We ran HSE06 on B substituting for C (site 2 of 6) in Ta3TiV2C6 (P3m1) (1 in 24) (remark: doubtful: the cells may differ in a second way, such as a distortion that only some of them made, so their differences needn't come from the stated change) and found that its substitution energy is 0.36 eV.
We ran PBEsol on the (001) surface of RbCu2I3 (Pnma) (16.6 Å film) and found that its surface energy is 0.16 J/m².
When a Ge-for-Ga substitution (site 6 of 7) in Ga$_{7}$P$_{6}$As (No. 160) (1 in every 21 substituted) is calculated with HSE06 (remark: doubtful), the net spin moment of the cell is 0.500 μB and the largest spin moment on one atom is 0.060 μB.
Measurements on V2O5 (Pmmn) find a smallest direct gap of 2.3 eV (powder, diffuse reflectance). When divanadium pentoxide (V$_{2}$O$_{5}$) (No. 14) is calculated with r2SCAN+D3(BJ), the calculated smallest direct gap is 2.449 eV.
We ran r²SCAN on Rb$_{3}$PtO$_{4}$ (No. 139) and found that its lattice constant a is 6.554 Å and its lattice constant c is 7.308 Å.
We ran r²SCAN on Ca$_{2}$BiAs (No. 123) (remark: doubtful) and found that its density of states within about 0.2 eV of the Fermi level is 0.373 states/eV per atom and its mean Fermi velocity is 9.155 10⁵ m/s.
As measured, undoped Mg2SiO4 (forsterite, Pnma) has a band gap of 8.8 eV (298 K, approximate value). We ran GAM on Ir substituting for Si in Mg2SiO4 (Fd-3m) (1 in 4) and found that its calculated widest gap near the Fermi level is 1.428 eV and its calculated gap between filled and empty levels is 0.322 eV.
When a Ga-for-In substitution (next to 3 As, 2 In and 1 Sb) in In$_{3}$AsSb$_{2}$ (No. 1) (1 in every 18 substituted) is calculated with PBEsol, the density of states within about 0.4 eV of the Fermi level is 0.357 states/eV per atom.